Calculated properties

KTaTe2 (No. 194) / HSE06 / calculated direct band gap 1.04 eV / calculated SOC-corrected band gap 0.75 eV
Y2NF3 (I-42d) / HSE06 / calculated direct band gap 4.92 eV / calculated SOC-corrected band gap 4.63 eV
Ba4AcAsS4 (No. 87) / HSE06 / calculated direct band gap 1.41 eV / calculated SOC-corrected band gap 1.41 eV
ordered Hg0.75Zn0.25S (No. 63) / HSE06 / calculated direct band gap 1.12 eV
tellurium trioxide (No. 204) / r2SCAN / calculated direct band gap 1.84 eV / calculated SOC-corrected band gap 1.80 eV; vs measured: TeO3 (R-3c): band gap 3.1 eV (reanalysis of a published diffuse reflectance spectrum)
CuMgZnAlS4 (No. 82) / HSE06 / calculated direct band gap 3.33 eV
cadmium perrhenate (No. 205) / HSE06 / calculated direct band gap 6.04 eV / mass per unit volume 4.90 g/cc / decomposition energy (negative if stable) 9 meV atom⁻¹; vs measured: CdRe2O8 (phase not stated): density 5.99 g/cm³
Li2Ag2Zn2GeSiO8 (P21) / HSE06 / calculated direct band gap 3.29 eV / calculated SOC-corrected band gap 2.71 eV / mass per unit volume 5.04 g/cc / decomposition energy (negative if stable) 26 meV atom⁻¹
BaCaHf2O6 (No. 146) / HSE06 / calculated direct band gap 5.92 eV / mass per unit volume 7.55 g/cc / decomposition energy (negative if stable) 42 meV atom⁻¹
ordered ReSe1.5S0.5 (No. 2) / HSE06 / calculated direct band gap 1.98 eV / calculated SOC-corrected band gap 1.77 eV / mass per unit volume 7.74 g/cc / decomposition energy (negative if stable) 25 meV atom⁻¹
Mo9O23F8 (No. 8) / r²SCAN+U+rVV10 / calculated direct band gap 2.13 eV
In3TaO7 (No. 20) / HSE06 / calculated direct band gap 2.79 eV
Be4Si3BC3N (No. 156) / HSE06 / calculated direct band gap 3.77 eV
In2AlP3 (No. 36) / HSE06 / calculated direct band gap 2.28 eV / mass per unit volume 4.07 g/cc / decomposition energy (negative if stable) 5 meV atom⁻¹
In4(P2O7)3 (No. 5) / HSE06 / calculated direct band gap 5.50 eV
titanium pyroarsenate (No. 14) / HSE06 / calculated direct band gap 4.79 eV
KNa3Be4Sb4 (No. 164) / r2SCAN / calculated direct band gap 1.80 eV / calculated SOC-corrected band gap 0.96 eV
LiMg2NiO4 (Cmce) / r²SCAN+U / calculated direct band gap 1.05 eV
Pb2GaTaO6 (No. 146) / HSE06 / calculated direct band gap 4.01 eV / calculated SOC-corrected band gap 3.66 eV
MgZnSnIrSbO8 (No. 3) / HSE06 / calculated direct band gap 2.46 eV / mass per unit volume 6.99 g/cc / decomposition energy (negative if stable) 55 meV atom⁻¹
cuprous chromite (No. 166) / r²SCAN+U / calculated direct band gap 2.26 eV; vs measured: smallest direct gap 3.24 eV (powder, 295 K, diffuse reflectance)
Y2Te3 (C2/m) / HSE06 / calculated direct band gap 1.82 eV / calculated SOC-corrected band gap 1.02 eV
TbLu3Br6 (No. 12) / HSE06 (remark: 4f levels left out) / calculated direct band gap 1.47 eV
NaAlS2 (No. 115) / HSE06 / calculated direct band gap 3.80 eV